First-principles data

Crystal	Space group	Case	Theory	Theoretical VBM–CBM gap [eV]	experiment
orthorhombic Sc-Ag-In compound ScAgIn	Amm2, No. 38	-	HSE	0.00	-
monoclinic V$_2$CdZnCu$_2$O$_8$	C2/m, No. 12	(001) in-plane biaxial strain of +4.5%	r²SCAN	1.44	-
B2 RuAl	Pm$\bar{3}$m, No. 221	-	DFT-LDA	0.00	band gap = 0 eV (metallic, no gap)
rhombohedral ScY$_2$Ga$_2$N$_5$ (scandium yttrium gallium nitride)	R3m, No. 160	-	HSE	2.47	-
monoclinic Tl$_2$LaAcSe$_2$S$_2$	P2/m, No. 10	+2.25% shear deformation between [010] and [100]	HSE12	2.78	-
tetragonal LaPtIrP$_2$ (lanthanum platinum iridium phosphide)	I$\bar{4}$m2, No. 119	-	GGA-PBEsol	0.00	-
cubic NaLi$_3$TiS$_4$ (sodium lithium titanium sulfide)	P$\bar{4}$3m, No. 215	-	DD-r2SCANH	4.89	-
PbSnTe2	R3m	-	HSE	0.73	-